Task: estimate the r2SCAN result for a neutral C vacancy in Hf3SiC (Cmcm) (30-atom cell).
Answer: mean radial shift ⟨Δr⟩ of the defect's first neighbours (negative if inward) 0.046 Å and greatest distance moved by any host atom 0.103 Å

Task: estimate the HSE06 result for a Sc$_2$ZrZn(110) slab (P4/mmm, No. 123) (4.5 Å thick film).
Answer: theoretical band gap 0.00 eV

Task: estimate the PBEsol result for the (100) surface of RuCo2CuAl4 (I4/mmm) (5.9 Å film).
Answer: work function φ 4.83 eV

Task: estimate the r2SCAN result for Sc4ZrRu5 (P4/mmm).
Answer: V/N 16.5 Å3/atom

Q: What does PET-OMat-S (machine-learned potential) give for Fe$_3$Pt$_2$Ni (P4/mmm, No. 123)?
A: The bulk modulus K is 103 GPa.

Task: estimate the PET-OMat-S (machine-learned potential) result for the (110) surface of Ag4TeSe5 (I4/m) (18.5 Å film).
Answer: E$_{surf}$ 0.29 J/m2

Task: estimate the HSE06 result for MgHg$_3$S$_4$ (P$\bar{4}$3m, No. 215).
Answer: directionally averaged hole effective mass (harmonic mean) 0.332 mₑ

Q: What does r2SCAN give for a neutral N vacancy (next to 3 Hf and 3 Ti) in Hf2Ti2N3 (P-1) (35-atom cell)?
A: The near-Fermi-level density of states (DOS, window half-width ≈ 0.4 eV) is 0.409 states/eV per atom.

Q: What does PBEsol give for a Re dopant on a Si site in silicon dioxide (SiO$_2$) (P6$_3$22, No. 182) (dopant: Re, 8.33%)?
A: The total magnetic moment per cell is 1 Bohr magnetons.

Task: estimate the HSE06 result for CsCl-type ScZn.
Answer: theoretical band gap 0.00 eV

Q: What does LDA give for a neutral Y vacancy (13-fold site) in Y$_9$Al$_3$N$_2$ (P$\bar{3}$m1, No. 164) (calculated in a cell of 28 atoms)?
A: The near-Fermi-level density of states (DOS, window half-width ≈ 0.4 eV) is 0.683 states/eV per atom.

Task: estimate the r²SCAN+D3(BJ) result for TiMoGe$_4$ (C2/m, No. 12).
Answer: near-Fermi-level density of states (DOS, window half-width ≈ 0.4 eV) 0.359 states/eV per atom

Q: What does PET-MAD-S 1.6+D3(BJ) (machine-learned potential) give for ZrSe$_2$I$_2$ (C2/m, No. 12)?
A: The minimum optical phonon frequency ω$_{min}$ at the Γ point (imaginary modes negative) is 44.12 cm-1.

Q: What does r2SCAN give for the (110) surface of ZrAgZn2 (Fm-3m) (9.0 Å film)?
A: The average nearest-neighbor distance is 2.732 Å, the distance between the top and bottom atomic planes of the slab is 7.605 Å and the minimum nearest-neighbour distance is 2.633 Å.

Task: estimate the HSE06 result for a TaCo$_4$Al$_3$(100) slab (I4/mmm, No. 139) (10.2 Å thick film) (remark: doubtful).
Answer: work function φ 4.60 eV

Q: What does HSE06 give for CsGeBiBr$_6$ (P312, No. 149) (remark: doubtful: it includes the strain energy of another functional's geometry)?
A: The ΔE$_f$ is -1.05 eV per atom.

Task: estimate the PBEsol result for Pt3CuAl2 (P4/mmm).
Answer: minimum optical phonon frequency ω$_{min}$ at the Γ point (imaginary modes negative) 54.39 cm-1

Task: estimate the r2SCAN result for a Ni dopant on a Ge site in Hf$_5$Ge$_3$ (P6$_3$/mcm, No. 193) (1 of 12 replaced).
Answer: cell length a 7.932 Å, c lattice constant 5.553 Å, doped-site bond distance d$_{avg}$, averaged over the 11 nearest neighbours 2.879 Å and ΔV$_{atom}$/V$_{atom}$ -0.364 %

Q: What does TM give for a neutral Ni-on-Pt antisite defect in Fe$_3$PtNi$_4$ (I4/mmm, No. 139) (32 atoms per supercell, pure elements as reference) (remark: doubtful: it includes the strain energy of another functional's geometry)?
A: The defect formation enthalpy ΔH$_f$ is 0.53 eV.

Q: What does r2SCAN give for a Zn dopant on an Al site (next to 8 Al and 4 Rh) in Rh$_2$Al$_5$ (P6$_3$/mmc, No. 194) (1 of 20 replaced)?
A: The energy of substitution is 0.60 eV.

Task: estimate the HSE06 result for a neutral Se vacancy (site 2 of 3) in wurtz-stannite AgCd$_2$GaSe$_4$ (calculated in a cell of 32 atoms).
Answer: theoretical largest energy gap near the Fermi level 1.791 eV and theoretical HOMO-LUMO gap 1.791 eV
In the lab, undoped AgCd2GaSe4 (Pmn21) shows a band gap of 1.7 eV (293 K, optical absorption edge).

Q: What does PBEsol+SOC give for LiNd$_2$O$_3$H (Immm, No. 71)?
A: The net magnetic moment μ is 0.84 μB per atom.

Task: estimate the SCAN+rVV10 result for a neutral Pt-on-Si antisite defect (site 1 of 2) in Ti$_2$Pt$_2$GeSi (R3m, No. 160) (48 atoms per supercell, pure elements as reference) (remark: doubtful: it includes the strain energy of another functional's geometry).
Answer: defect formation enthalpy ΔH$_f$ 2.55 eV

Q: What does PBEsol give for a Hf$_3$Ru$_2$Pd(101) slab (P4/mmm, No. 123) (12.1 Å thick film)?
A: The E$_{surf}$ is 2.49 J/m2.

Task: estimate the vdW-DF2 result for V$_6$NiP (P3, No. 143) (remark: doubtful: it includes the strain energy of another functional's geometry).
Answer: ΔE$_f$ -0.21 eV per atom

Q: What does PBEsol give for an O dopant on a S site in a sheet of BiSF (dopant: O, 8.33%) (remark: doubtful)?
A: The ionization potential (IP) is 7.01 eV.

Task: estimate the EAM (force field) result for PtPd$_4$Cu$_4$ (I4/mmm, No. 139).
Answer: isotropic shear modulus μ (Hill approximation) 47.06 GPa, Hill-averaged Young's modulus 128.0 GPa, C$_{11}$ 237.8 GPa, C$_{12}$ 86.75 GPa, C$_{13}$ 135.5 GPa and C$_{33}$ 180.3 GPa

Q: What does vdW-DF3-opt1 give for the (010) surface of Ba2PtAs2 (C2/m) (8.5 Å film)?
A: The near-Fermi-level density of states (DOS, window half-width ≈ 0.2 eV) is 0.537 states/eV per atom.

Q: What does r2SCAN give for Ag$_3$PSe$_4$ (Pmn2$_1$, No. 31)?
A: The bulk modulus K is 43 GPa.

Q: What does optB88-vdW give for Au4In3Sn3 (P3m1)?
A: The near-Fermi-level density of states (DOS, window half-width ≈ 0.4 eV) is 0.370 states/eV per atom.

Task: estimate the HSE06 result for a MgSc$_2$Hf(110) slab (P4/mmm, No. 123) (11.3 Å thick film).
Answer: theoretical band gap 0.00 eV

Q: What does TM give for Mg$_3$CuS$_2$Te$_2$ (C2, No. 5) (remark: doubtful: it includes the strain energy of another functional's geometry)?
A: The ΔE$_{mix}$ vs. I$\bar{4}$2d Cu$_2$STe and I$\bar{4}$2d Mg$_2$STe is 80.56 meV per atom.